| Crystal | Symmetry | System | Theory | Remark | Result | experiment |
|---|---|---|---|---|---|---|
| Ag-Ni-Sn compound Ag₅NiSn₂ | Pmm2 | - | DFT (PBEsol) | - | D(E) averaged from about 0.2 eV below to about 0.2 eV above EF 0.333 states/eV per atom | - |
| cadmium palladium nitride Cd₃PdN | Pm3̄m | - | DFT (PBEsol) | - | cell volume per atom 17.6 Å3/atom | - |
| gallium antimonide GaSb | - | -3% uniaxial strain along [111] | DFT (PBEsol) | without LO-TO splitting | maximum zone-center phonon frequency (no LO-TO splitting) 227 cm^-1 | unstrained GaSb (zinc blende, F-43m): highest zone-centre phonon = 225.6 cm⁻¹ (Raman scattering) |
| Na-Mg-Sn compound Na₂MgSn | P6₃/mmc | +3% biaxial strain in the (0001) plane | DFT (PBEsol) | - | lattice parameter a 5.170 Å; lattice constant c 9.882 Å; volumetric mass density 2.744 g/cm^3; average distance from each atom to its closest neighbor 3.120 Å; minimum first-shell coordination distance d_min of Sn 2.985 Å; maximum first-shell bond length around tin 2.985 Å | unstrained Na2MgSn (P63/mmc): a = 5.049, c = 10.095 Å (293 K, diffraction) |
| yttrium indium nitride YInN₂ | R3̄m | - | DFT (PBE) | - | effective mass of electrons 0.17 m₀ | - |
| cobalt hafnium silicide Co₂HfSi₂ | I4/mmm | -1.2% biaxial strain in the (001) plane | LDA (VWN) | - | D(E) averaged from about 0.2 eV below to about 0.2 eV above EF 0.455 states/eV per atom | - |
| tantalum ruthenium sulfide TaRuS₄ | P2₁/c | - | DFT (PBE) | - | formation energy per atom -0.49 eV per atom | - |
| zinc blende NSc | F4̄3m | - | DFT (PBE) | - | transverse wave speed cT in a polycrystalline solid 3.673 km s⁻¹; Debye temperature from elastic wave velocities 502.7 K | NSc (Fm-3m): Debye temperature = 721 K |
| cadmium copper oxide CdCuO₂ | P3m1 | - | MACE-MPA-0 (machine-learned potential) | - | lowest optical phonon frequency at Γ (imaginary shown as negative) 48.13 cm^-1 | - |
| Au-Zn compound AuZn | R3̄m | - | vdW-DF-cx | - | cell volume per atom 15.5 Å3/atom | AuZn (Pm-3m): volume = 16.23 Å³/atom (diffraction) |
| Ga2Al2PAs3 | P-4m2 | -0.5% biaxial strain in the (001) plane | DFT (LDA) | - | effective mass of electrons 0.10 m₀ | - |
| Al₂B₂N₃P | Pmm2 | - | rSCAN | doubtful: it includes the strain energy of another functional's geometry | formation energy per atom -0.30 eV per atom | - |